DFT results

1. Ba3Sr2CaF6 (space group C2/m): PBEsol modulus of rigidity (Hill average) 16.62 GPa, Young's modulus E in the Hill approximation 43.58 GPa, maximum zone-centre vibrational frequency of the computational cell 290.2 cm-1, BaCaF2–BaSrF2 mixing energy (R-3m endmembers as reference) 2.112 meV/atom, VRH Poisson's ratio 0.311, polycrystalline longitudinal elastic wave velocity vl 3.980 km/s
2. InTaSe4 (space group P2/c): SevenNet-l3i5 (machine-learned potential) modulus of rigidity (Hill average) 7.20 GPa, Young's modulus E in the Hill approximation 20.33 GPa, VRH Poisson's ratio 0.412, polycrystalline longitudinal elastic wave velocity vl 2.698 km/s, speed of sound (shear waves, polycrystal) 1.044 km/s, Debye temperature from elastic wave velocities 119.5 K
3. FeAlO4 (space group P21/c, no. 14): CHGNet 0.3.0 (machine-learned potential) (remark: not the ground state) modulus of rigidity (Hill average) 52.98 GPa, Young's modulus E in the Hill approximation 140.3 GPa, VRH Poisson's ratio 0.324, polycrystalline longitudinal elastic wave velocity vl 6.984 km/s, speed of sound (shear waves, polycrystal) 3.561 km/s, Debye temperature from elastic wave velocities 556.5 K
4. Si5GeSn4 (space group I-4m2): PET-OMat-S (machine-learned potential) modulus of rigidity (Hill average) 37.11 GPa, Young's modulus E in the Hill approximation 90.89 GPa, C11 110.0 GPa, C12 18.42 GPa, C13 37.15 GPa, C33 89.89 GPa
5. V6RuMo (space group P4/mmm, no. 123): PET-OMAD-S (machine-learned potential) modulus of rigidity (Hill average) 54.09 GPa, Young's modulus E in the Hill approximation 149.2 GPa, C11 275.3 GPa, C12 199.9 GPa, C13 144.8 GPa, C33 328.5 GPa
6. SiGe3S4Se4 (space group Imm2, no. 44): rVV10 modulus of rigidity (Hill average) 7.84 GPa, Young's modulus E in the Hill approximation 20.88 GPa, maximum zone-centre vibrational frequency of the computational cell 498.9 cm-1, SiSSe–GeSSe mixing energy (Cmmm endmembers as reference) 1.756 meV/atom, VRH Poisson's ratio 0.332
7. Te (space group P3121), at 1 GPa: r2SCAN modulus of rigidity (Hill average) 16.33 GPa, Young's modulus E in the Hill approximation 40.29 GPa, C11 34.16 GPa, C12 9.36 GPa, C13 24.66 GPa; vs lab value: Te (A8, P3121) at ambient pressure: shear modulus 16.67 GPa (approximate); Te (P3121) at ambient pressure: Young's modulus 41 GPa, C12 9 GPa (single crystal, 293 K, ultrasonic), C13 25.7 GPa (single crystal); Te (trigonal, P3121) at ambient pressure: C11 32.8 GPa (adiabatic)
8. Hf2VMoGa2 (space group P-4m2): PET-OMat-S (machine-learned potential) modulus of rigidity (Hill average) 51.85 GPa, Young's modulus E in the Hill approximation 139.3 GPa, C11 176.3 GPa, C12 162.1 GPa, C13 94.14 GPa, C33 278.7 GPa
9. Co4Ni (space group Immm, no. 71): MEAM (force field) modulus of rigidity (Hill average) 88.57 GPa, Young's modulus E in the Hill approximation 231.6 GPa, VRH Poisson's ratio 0.307, polycrystalline longitudinal elastic wave velocity vl 5.993 km/s, speed of sound (shear waves, polycrystal) 3.160 km/s, Debye temperature from elastic wave velocities 472.6 K
10. Hg3SbI3 (space group Pm, no. 6): PET-OMAD-S (machine-learned potential) modulus of rigidity (Hill average) 6.01 GPa, Young's modulus E in the Hill approximation 15.79 GPa, VRH Poisson's ratio 0.313, polycrystalline longitudinal elastic wave velocity vl 1.830 km/s, speed of sound (shear waves, polycrystal) 0.954 km/s, Debye temperature from elastic wave velocities 93.19 K
11. Nd3SrN (space group Pm-3m, no. 221): MACE-MPA-0 (machine-learned potential) modulus of rigidity (Hill average) 24.46 GPa, Young's modulus E in the Hill approximation 62.64 GPa, C11 66.88 GPa, C12 37.94 GPa, C44 34.76 GPa, VRH Poisson's ratio 0.281
12. YRhCuSi2 (space group I-4m2, no. 119): PET-OMAD-S (machine-learned potential) modulus of rigidity (Hill average) 57.78 GPa, Young's modulus E in the Hill approximation 151.6 GPa, C11 192.9 GPa, C12 78.76 GPa, C13 116.3 GPa, C33 212.4 GPa
13. Ti2Cu2Si2AsP (space group P4mm, no. 99): PET-OMat-S (machine-learned potential) modulus of rigidity (Hill average) 68.85 GPa, Young's modulus E in the Hill approximation 174.2 GPa, C11 218.2 GPa, C12 102.5 GPa, C13 78.38 GPa, C33 170.6 GPa
14. HfZr3N4Se2 (space group Cm): PET-OMat-S (machine-learned potential) modulus of rigidity (Hill average) 81.29 GPa, Young's modulus E in the Hill approximation 204.9 GPa, maximum zone-centre vibrational frequency of the computational cell 649.8 cm-1, Hf2N2Se–Zr2N2Se mixing energy (P-3m1 endmembers as reference) 0.300 meV/atom, VRH Poisson's ratio 0.261, polycrystalline longitudinal elastic wave velocity vl 5.910 km/s
15. Sn7STe6 (space group R-3m, no. 166): PET-OMAD-S (machine-learned potential) modulus of rigidity (Hill average) 22.22 GPa, Young's modulus E in the Hill approximation 57.25 GPa, C11 73.29 GPa, C12 22.29 GPa, C13 38.86 GPa, C33 59.64 GPa
16. Ga7P4Sb3 (space group R3m): PET-OMAD-S (machine-learned potential) modulus of rigidity (Hill average) 33.57 GPa, Young's modulus E in the Hill approximation 85.62 GPa, C11 111.2 GPa, C12 40.00 GPa, C13 35.07 GPa, C33 129.3 GPa